Formula  Symmetry  Case  Functional  Remark  Result  measured
MgAl₂O₄ spinel  -  -3% uniaxial strain along [001]  PBEsol  doubtful  hole effective mass (harmonic mean over directions) 7.010 m₀  -
rock-salt CsF  #225  -  PBEsol  -  hole effective mass (harmonic mean over directions) 1.809 m₀; shear modulus (VRH average) 10.95 GPa; VRH Young's modulus 28.80 GPa; C11 50.36 GPa; C12 13.89 GPa  shear modulus = 9.61 GPa (NaCl structure, polycrystal, 298 K, Voigt-Reuss-Hill average of single-crystal constants, from single-crystal elastic constants), Young's modulus = 25.41 GPa (NaCl structure, polycrystal, 298 K, Voigt-Reuss-Hill average of single-crystal constants, from single-crystal elastic constants), C11 = 44.06 GPa (NaCl structure), C12 = 13.8 GPa (NaCl structure, single crystal, 298 K, adiabatic, ultrasonic)
ordered Sn₀.₅Si₀.₅O₂  #82  on the lattice of GeSiO4  r2SCAN  doubtful  hole effective mass (harmonic mean over directions) 3.108 m₀  -
rock-salt SrS  -  -  TASK  -  hole effective mass (harmonic mean over directions) 0.630 m₀  -
MgCN2  R-3m  +2.4% biaxial strain in the (0001) plane, other dimensions held  GLLB-SC  -  hole effective mass (harmonic mean over directions) 1.295 m₀  -
antifluorite Li₂Te  #225  -1.2% uniaxial strain along [111]  LDA (VWN)  -  hole effective mass (harmonic mean over directions) 0.449 m₀  -
InB₃N₄  #215  -  r2SCAN  -  hole effective mass (harmonic mean over directions) 0.908 m₀; shear modulus (VRH average) 147.3 GPa; VRH Young's modulus 375.9 GPa; C11 466.7 GPa; C12 186.1 GPa  -
ordered Rb₀.₇₅Li₀.₂₅I  #221  -  PBEsol  -  hole effective mass (harmonic mean over directions) 0.950 m₀; shear modulus (VRH average) 5.81 GPa; VRH Young's modulus 15.07 GPa; highest Gamma-point phonon wavenumber of the calculated cell 96.65 1/cm; Hill-averaged Poisson ratio 0.296; polycrystalline longitudinal sound velocity 2.364 km s⁻¹  -
SrCaMg₄Sb₄  #12  -  WC  -  hole effective mass (harmonic mean over directions) 0.216 m₀  -
Al₃AsSb₂  #156  +3% uniaxial strain along [0001]  PBEsol  -  hole effective mass (harmonic mean over directions) 0.164 m₀; strain energy 7.388 meV per atom; σ_uniaxial (tensile > 0) 2.949 GPa  -
LiAlGeO₄  #82  -  PBEsol  doubtful  hole effective mass (harmonic mean over directions) 4.763 m₀  -
half-Heusler TiCoSb  -  +2.4% biaxial strain in the (001) plane  GLLB-SC  -  hole effective mass (harmonic mean over directions) 0.708 m₀  unstrained TiCoSb (half-Heusler C1b, F-43m): hole mass = 0.59 m_e (single crystal, light holes, ARPES)